Al4 Co1 Pt5 (space group P4/mmm, no. 123) was studied in PBEsol, where its density equals 13.57 g/cm³, its mean distance to the nearest neighbour equals 2.638 Å, its lattice constant a equals 2.825 Å, its lattice constant c equals 17.51 Å and its mean distance from the Pt site to its 8 nearest neighbours equals 2.657 Å.
Cl6 Ni1 Zn1 (space group R-3, no. 148) was studied in r2SCAN, where its energy of formation equals -0.7 eV/atom.
Within PBEsol, Ba1 Ca2 Cd1 In1 Zn2 (space group R3m, no. 160) is found to have a volume of 29 Å³/atom.
B2 SrS (at 3 GPa) was studied in AM05, where its volume equals 23 Å³/atom. Experimentally, SrS (Fm-3m) at ambient pressure has a volume of 27.27 Å³/atom (diffraction).
Within r2SCAN0, rocksalt BaS is found to have a computed smallest direct gap of 4.105 eV. In the lab, it shows a smallest direct gap of 3.94 eV (NaCl type, single crystal, 2 K, direct gap at X point).
Within r2SCAN, Ga1 Ir1 Rh1 Sc3 (space group I4/mmm, no. 139) is found to have a density of 7.969 g/cm³, a mean distance to the nearest neighbour of 2.798 Å, a lattice constant a of 4.607 Å, a lattice constant c of 19.62 Å and a mean distance from the Ga site to its 12 nearest neighbours of 3.009 Å.
Cd4 S2 Se3 Sn1 (space group R-3m, no. 166) (on the lattice of Pb4SnS2Se3) was studied in PBEsol, where its density of states within about 0.2 eV of the Fermi level equals 0.147 states/eV per atom.
Within r2SCAN, C10H12As2O8S2 (space group P-1, no. 2) (remark: doubtful: it includes the strain energy of another functional's geometry) is found to have an energy of formation of -0.4 eV/atom.
As3 B5 P1 Sb1 (space group R3m, no. 160) (-0.5% biaxial strain in the (0001) plane) was studied in PBEsol, where its volume equals 14 Å³/atom.
AgZn5 (space group F-43m) was studied in HSE06 (remark: without LO-TO splitting), where its top optical phonon equals 308 cm-1.
Within HSE06, Al1 O2 P1 Se2 (space group P1, no. 1) is found to have an energy of formation of -1.5 eV/atom.
Within HSE06, Cs2 O4 U1 (space group Cmmm, no. 65) (+3% uniaxial strain along [100], other dimensions held) is found to have a mean distance to the nearest neighbour of 2.307 Å, a shortest distance from Cs to its first shell of neighbours of 3.029 Å and a longest distance from Cs to its first shell of neighbours of 3.135 Å.